| formula | symmetry | system | theory | remark | result | experimental value |
|---|---|---|---|---|---|---|
| Hf₂ZrNbO₈ | No. 25 | uniaxial strain ε = +1% along [100] | GGA-PBEsol | - | length of lattice vector a 3.591 Å; b-axis lattice constant 3.536 Å; unit-cell edge length c 10.18 Å; ρ 8.592 g/cc; average nearest-neighbor distance 2.057 Å; minimum distance from Zr to its nearest neighbors 2.067 Å | - |
| InAlN2 | R-3m | - | GGA-PBEsol | - | length of lattice vector a 3.075 Å; unit-cell edge length c 15.27 Å; ρ 6.762 g/cc; average nearest-neighbor distance 2.139 Å; minimum distance from N to its nearest neighbors 2.090 Å; maximum distance from N to its first-shell neighbors 2.288 Å | - |
| RuMn₃O₈ | No. 6 | uniaxial strain ε = +0.8% along [100] | GGA-PBE | not the ground state; doubtful | length of lattice vector a 4.773 Å; b-axis lattice constant 2.900 Å; unit-cell edge length c 9.298 Å; ρ 5.082 g/cc; average nearest-neighbor distance 1.910 Å; minimum distance from Ru to its nearest neighbors 1.943 Å | - |
| SnSSe | No. 12 | uniaxial strain ε = +1% along [010] | PBE+D3(BJ) | - | length of lattice vector a 13.42 Å; b-axis lattice constant 3.789 Å; unit-cell edge length c 6.467 Å; ρ 5.260 g/cc; average nearest-neighbor distance 2.631 Å; minimum distance from Se to its nearest neighbors 2.700 Å | - |
| geikielite (MgTiO3) | R-3 | -3% uniaxial strain along [11-20] | GGA-PBEsol | - | length of lattice vector a 5.062 Å; unit-cell edge length c 13.94 Å; ρ 3.957 g/cc; average nearest-neighbor distance 1.888 Å; minimum distance from Mg to its nearest neighbors 2.019 Å; maximum distance from Mg to its first-shell neighbors 2.180 Å | unstrained MgTiO3 (R-3): density 3.85 g/cm³; unstrained MgTiO3 (geikielite, ilmenite type, R-3): a = 5.054, c = 13.898 Å (299 K, X-ray diffraction) |
| Co₃Pt₂Ni₃ | No. 99 | - | LDA | - | length of lattice vector a 3.563 Å; unit-cell edge length c 7.141 Å; ρ 13.61 g/cc; average nearest-neighbor distance 2.508 Å | - |
| Sc4InAl2GaN8 | P2/m | - | GGA-PBEsol | - | length of lattice vector a 5.380 Å; b-axis lattice constant 3.085 Å; unit-cell edge length c 10.26 Å; ρ 5.246 g/cc; average nearest-neighbor distance 2.144 Å; lattice angle β of the conventional cell 99.73 degrees | - |
| wurtzite cadmium(II) telluride | - | - | LDA | - | length of lattice vector a 4.534 Å; unit-cell edge length c 7.444 Å; ρ 6.014 g/cc; average nearest-neighbor distance 2.781 Å | a = 4.57, c = 7.47 Å (wurtzite, 298 K), density 5.9 g/cm³ (wurtzite, 300 K) |
| HgZn₇SeTe₇ | No. 6 | uniaxial strain ε = -2% along [001] | r²SCAN | - | length of lattice vector a 7.512 Å; b-axis lattice constant 4.337 Å; unit-cell edge length c 13.92 Å; ρ 5.971 g/cc; average nearest-neighbor distance 2.608 Å; minimum distance from Te to its nearest neighbors 2.613 Å | - |
| Ga₃V₃N₈ | No. 174 | -2% equibiaxial strain in (0001) | GGA-PBEsol | - | length of lattice vector a 7.975 Å; unit-cell edge length c 3.184 Å; ρ 4.489 g/cc; average nearest-neighbor distance 1.779 Å; minimum distance from Ga to its nearest neighbors 1.818 Å; maximum distance from Ga to its first-shell neighbors 1.964 Å | - |
| GaBAs₂ | No. 160 | +1.5% equibiaxial strain in (0001) | GGA-PBEsol | - | length of lattice vector a 3.746 Å; unit-cell edge length c 18.37 Å; ρ 5.141 g/cc; average nearest-neighbor distance 2.189 Å; minimum distance from Ga to its nearest neighbors 2.374 Å; maximum distance from Ga to its first-shell neighbors 2.450 Å | - |
| Ti₄Si₃Ge | No. 69 | - | GGA-PBE | - | length of lattice vector a 7.303 Å; b-axis lattice constant 7.620 Å; unit-cell edge length c 8.631 Å; ρ 4.817 g/cc; average nearest-neighbor distance 2.639 Å | - |
| InSbSeTe₂ | No. 44 | - | GGA-PBEsol | - | length of lattice vector a 4.261 Å; b-axis lattice constant 6.055 Å; unit-cell edge length c 22.04 Å; ρ 6.668 g/cc; average nearest-neighbor distance 2.963 Å; minimum distance from In to its nearest neighbors 2.954 Å | - |
| Nb3ZrCN3 | Pm | - | GGA-PBEsol | - | length of lattice vector a 5.257 Å; b-axis lattice constant 3.030 Å; unit-cell edge length c 5.460 Å; ρ 8.095 g/cc; average nearest-neighbor distance 2.195 Å; lattice angle β of the conventional cell 90.39 degrees | - |
| PbSnSSe | No. 160 | - | GGA-PBEsol | - | length of lattice vector a 4.187 Å; unit-cell edge length c 20.51 Å; ρ 6.989 g/cc; average nearest-neighbor distance 2.924 Å; minimum distance from Se to its nearest neighbors 2.970 Å; maximum distance from Se to its first-shell neighbors 3.034 Å | - |
| CoFeB | Ima2 | -0.8% biaxial strain in the (001) plane | GGA-PBEsol | - | length of lattice vector a 4.114 Å; b-axis lattice constant 4.936 Å; unit-cell edge length c 5.003 Å; ρ 8.211 g/cc; average nearest-neighbor distance 2.098 Å; minimum distance from B to its nearest neighbors 2.057 Å | - |
| tetragonal tungstic oxide | No. 130 | - | r²SCAN | - | length of lattice vector a 5.221 Å; unit-cell edge length c 7.946 Å; ρ 7.110 g/cc; average nearest-neighbor distance 1.818 Å; minimum distance from W to its nearest neighbors 1.739 Å; maximum distance from W to its first-shell neighbors 1.896 Å | a = 5.288, c = 7.863 Å (diffraction); WO3 (P21/c): density 7.16 g/cm³ |
| Mo₃ReS₈ | No. 187 | +3% equibiaxial strain in (0001) | PBE+D3(BJ) | - | length of lattice vector a 3.242 Å; unit-cell edge length c 23.75 Å; ρ 5.613 g/cc; average nearest-neighbor distance 2.412 Å; minimum distance from Mo to its nearest neighbors 2.420 Å; maximum distance from Mo to its first-shell neighbors 2.421 Å | - |
| zirconium(IV) sulfide | No. 14 | - | GGA-PBEsol | - | length of lattice vector a 6.043 Å; b-axis lattice constant 6.346 Å; unit-cell edge length c 6.299 Å; ρ 4.328 g/cc; average nearest-neighbor distance 2.521 Å; lattice angle β of the conventional cell 99.29 degrees | ZrS2 (C6 (CdI2 type), P-3m1): density 3.87 g/cm³ (298 K) |
| Mo2SeTe3 | P3m1 | +2% uniaxial strain along [11-20] | PBE+D3(BJ) | - | length of lattice vector a 3.447 Å; unit-cell edge length c 13.40 Å; ρ 7.777 g/cc; average nearest-neighbor distance 2.652 Å; minimum distance from Te to its nearest neighbors 2.701 Å; maximum distance from Te to its first-shell neighbors 2.727 Å | - |
| NbWGeSi₃ | No. 8 | at 8 GPa | r²SCAN | - | length of lattice vector a 8.593 Å; b-axis lattice constant 3.226 Å; unit-cell edge length c 6.464 Å; ρ 8.658 g/cc; average nearest-neighbor distance 2.610 Å; minimum distance from Nb to its nearest neighbors 2.643 Å | - |
| CdBe3S2Se2 | P3m1 | at 8 GPa | GGA-PBE | - | length of lattice vector a 3.552 Å; unit-cell edge length c 12.26 Å; ρ 4.481 g/cc; average nearest-neighbor distance 2.164 Å; Be-site bond length averaged over the 4 nearest neighbours 2.147 Å | - |
| PrNi6Sn4Si2 | P6/mmm | - | GGA-PBE | - | length of lattice vector a 5.299 Å; unit-cell edge length c 8.533 Å | - |
| PdCrAsO₄ | No. 15 | - | PBE+U | - | length of lattice vector a 7.578 Å; b-axis lattice constant 7.458 Å; unit-cell edge length c 16.84 Å; lattice angle β of the conventional cell 90.70 degrees | - |